monoclinic ScIn2SiO2 (space group C2/c), pressurized to 1 GPa | r2SCAN meta-GGA | cell volume per atom 17.6 Å³ per atom
Mn7Pb (space group Fm-3m) | r2SCAN meta-GGA | E_f 0.22 eV/atom
cubic CaMoF6 (space group Fm-3m) | LAK | net spin moment 0.25 μB/atom
tetragonal Cs2NbBr2I4 (space group I4/mmm) | HSE06 hybrid DFT (remark: doubtful: it includes the strain energy of another functional's geometry) | E_f -1.27 eV/atom
tetragonal NbW8 (space group I4/mmm), +3% biaxial strain parallel to (001) | r2SCAN meta-GGA | cell volume per atom 16.8 Å³ per atom
VSCl (space group C2/m) | r2SCAN+rVV10 | cell volume per atom 18.3 Å³ per atom
magnesium chloride, nanosheet, in-plane strain: -0.5%, biaxial | HSE06 hybrid DFT | calculated VBM–CBM gap 7.51 eV
PbSi5Ge6 (space group P3m1) | HSE06 hybrid DFT | D(E) averaged from about 0.4 eV below to about 0.4 eV above EF 0.111 states/eV per atom
orthorhombic KTlInF7 (space group Amm2) | DFT (PBEsol) | cell volume per atom 15.7 Å³ per atom
orthorhombic Al7P3AsSb3 (space group Imm2) | r2SCAN meta-GGA (remark: doubtful: it includes the strain energy of another functional's geometry) | E_f -0.10 eV/atom
In2O3 (space group C2/m), on the lattice of Gd2O3 | HSE06 hybrid DFT | calculated smallest valence-to-conduction band gap at the same k-point 1.379 eV [expt.: In2O3 (Ia-3): optical gap = 3.75 eV (undoped)]
hexagonal Ti4AlN3 (space group P63/mmc), +3% (10-10) biaxial strain, out-of-plane dimension fixed | DFT (PBEsol) | calculated VBM–CBM gap 0.00 eV [expt.: unstrained Ti4AlN3 (P63/mmc): band gap = 0 eV (a metal, no gap)]
rhombohedral Zn3Al2S5Se (space group R3), +3% biaxial strain parallel to (0001) | HSE06 hybrid DFT | calculated VBM–CBM gap 3.13 eV
tetragonal SrNi2Sb2 (space group I4/mmm) | r2SCAN meta-GGA | E_f -0.58 eV/atom
trigonal CdZn2BiSb (space group P-3m1), -1% biaxial strain parallel to (0001) | r2SCAN meta-GGA | calculated VBM–CBM gap 0.00 eV
trigonal MgZn5S4Se2 (space group P3m1), pressurized to 3 GPa | HSE06 hybrid DFT | CBM effective mass 0.19 m0
tetragonal Fr2PtH4 (space group I4/mmm) | r2SCAN meta-GGA (remark: doubtful) | hole eff. mass (directional harmonic avg.) 5.271 m0
tetragonal EuMg2Ag4 (space group I4/mmm) | r2SCAN meta-GGA | reflectance (589 nm) 74.21 % | 589 nm refractive index 1.276 | imaginary refractive index (589 nm) 3.822 | 193 nm refractive index 0.852 | imaginary refractive index (193 nm) 1.386
monoclinic Gd3SbO3 (space group C2/m), pressurized to 10 GPa | HISS (remark: not the ground state) | maximum local spin moment 6.915 μ_B
CaAu4As2 (space group R-3m) | PET-MAD-S 1.6 (machine-learned potential) | frequency of the lowest Γ-point optical mode (negative values denote imaginary frequencies) -36.43 cm⁻¹
tetragonal SrCoMgGa2 (space group P4/mmm) | DFT (PBEsol) | cell volume per atom 20.2 Å³ per atom
rhombohedral Pb4SnSe2Te3 (space group R3m), pressurized to 1 GPa | HSE06 hybrid DFT | cell volume per atom 31.2 Å³ per atom
cubic TiNi2Al (space group Fm-3m), -0.8% biaxial strain parallel to (001) | MEAM (force field) | cell volume per atom 12.2 Å³ per atom
tetragonal La2Cu2O5 (space group P42/m) | HSE06 hybrid DFT | cell volume per atom 13.5 Å³ per atom [expt.: La2Cu2O5 (Pbam): volume = 12.44 Å³/atom (10 K, diffraction)]